First-principles data

Compound & Symmetry & Case & expt. & Method & Remark & Result \\
\hline
indium sulfide (In$_{2}$S$_{3}$) & R$\bar{3}$m & +1% [1$\bar{1}$00] uniaxial strain & unstrained In2S3 (β, I41/amd): band gap 2.1 eV (indirect) & LDA & - & computed band gap 0.19 eV \\
TaSiC$_{2}$ & R3m & - & - & AM05 & - & density of states within about 0.2 eV of the Fermi level 0.383 states/eV per atom; mean Fermi velocity 3.739 10⁵ m/s \\
MnRh intermetallic & Pm$\bar{3}$m & - & a = 3.044 Å & GGA-PBEsol & - & lattice constant a 2.988 Å; density 9.829 g/cm³; mean distance to the nearest neighbour 2.587 Å; shortest distance from Rh to its first shell of neighbours 2.587 Å; longest distance from Rh to its first shell of neighbours 2.587 Å \\
Ti$_{3}$Co$_{3}$Ge$_{2}$Si & P$\bar{6}$ & +2% biaxial strain parallel to (0001) & - & GGA-PBEsol & - & strain normal to the (0001) plane -2.105 % \\
GeSi$_{2}$N$_{4}$ & Pm & - & - & vdW-DF-cx & - & hole mass (harmonic mean over directions) 1.191 m_e \\
Al$_{4}$PAs$_{2}$Sb & I$\bar{4}$2m & - & - & r²SCAN & - & lowest optical phonon at the zone centre (negative if imaginary) 97.83 cm⁻¹ \\
potassium lead telluride (K$_{4}$PbTe$_{3}$) & I4/mcm & - & - & PET-OMAD-S (machine-learned potential) & - & shear modulus (Hill average) 7.71 GPa; Young's modulus (Hill average) 20.28 GPa; elastic constant C11 32.65 GPa; elastic constant C12 12.96 GPa; elastic constant C13 13.86 GPa; elastic constant C33 21.74 GPa \\
wurtzite ZnS & - & starting from the wurtzite structure & band gap 3.91 eV (2H, 2 K, gap at Gamma) & HSE & - & computed band gap 3.30 eV \\
full-Heusler VMn$_{2}$Al & - & - & - & GGA-PBEsol & doubtful & formation energy -0.32 eV/atom \\
calcium zinc oxide (CaZn$_{3}$O$_{4}$) & Pm & - & - & PBE0@PBE & - & computed smallest direct gap 3.638 eV \\
lanthanum iron oxide (LaFeO$_{3}$) & Pm$\bar{3}$m & - & LaFeO3 (Pnma): volume 12.10 Å³/atom (50 K, diffraction) & GGA-PBEsol & - & volume 11.0 Å³/atom \\
HfGeO$_{4}$ & P$\bar{4}$2$_{1}$m & - & HfGeO4 (I41/a): bulk modulus 242 GPa (high-pressure angle-dispersive powder X-ray diffraction) & GGA-PBEsol & - & bulk modulus 223 GPa \\